First-principles data

compound & space group & lab value & functional & calculated band gap [eV] \\
\hline
BiSb3Te6 & Cm, no. 8 & BiSb3Te6 (alloy, R-3m): band gap 0.17 eV (FTIR absorption edge) & r2SCAN+D3(BJ) & 0.5 \\